Task: estimate the DFT (PBEsol) result for a neutral vacancy on the Ni sublattice (next to 3 Fe, 5 Ni and 4 Pt) in Fe$_2$Pt$_4$Ni$_5$ [C2/m] (33 atoms per supercell).
Answer: DOS within ~0.4 eV of E$_F$ 1.101 states/eV per atom, spin polarisation in the vicinity of the Fermi level -36.39 %, net magnetic moment of the simulation cell (spin only) 29.58 μ_B and largest single-site spin moment (m$_{max}$) 3.034 μ_B

Task: estimate the r2SCAN meta-GGA result for a neutral Sn-on-Si antisite (site 4 of 4) in Sn3Si4 [C2/m] (42-atom cell, Si-rich).
Answer: energy of formation -0.8 eV

In the lab, ZnSnAs2 (I-42d) shows a band gap of 0.7 eV.
Q: What does r²SCAN+rVV10 give for chalcopyrite ZnSnAs$_2$?
A: The calculated largest E$_g$ near the Fermi energy is 0.364 eV and the calculated E$_{gap}$ (HOMO-LUMO) is 0.364 eV.

Q: What does HSE06 hybrid DFT give for CsYCdBr$_6$ [P312]?
A: The effective mass of electrons is 0.62 m_e.

Task: estimate the DFT (PBEsol) result for Ba substituting for K in KICl2 [P63/mmc] (1 in 8).
Answer: ΔE$_{sub}$ -1.2 eV

Task: estimate the PBEsol+DMFT result for TiWGe2Si2 [F222].
Answer: calculated bandgap 0.0 eV

Task: estimate the PBE0 result for AgAuS2 [P21/c] (remark: doubtful: the k-points may have missed a band edge, or a crossing of bands).
Answer: calculated largest E$_g$ near the Fermi energy 1.862 eV and calculated E$_{gap}$ (HOMO-LUMO) 1.862 eV

Q: What does r2SCAN meta-GGA give for Ti$_5$Mn$_4$Fe [P4/mmm] (remark: doubtful)?
A: The volume per atom is 14 Å³/atom.

Task: estimate the HSE06 hybrid DFT result for the (100) facet of Cs$_2$CaI$_4$ [I4/mmm] (9.1 Å slab).
Answer: calculated bandgap 4.3 eV

Task: estimate the r²SCAN+SOC result for Pd$_9$GaSn$_2$ [I4mm].
Answer: DOS within ~0.4 eV of E$_F$ 0.380 states/eV per atom

Task: estimate the BEEF-vdW result for a neutral Hf interstitial in Hf3AlCN [P-3m1] (48-atom cell).
Answer: DOS within ~0.4 eV of E$_F$ 0.352 states/eV per atom

In the lab, VPd2 (Immm) shows a volume of 14.18 Å³/atom (diffraction).
Task: estimate the r2SCAN meta-GGA result for VPd2 [C2/m].
Answer: volume per atom 14 Å³/atom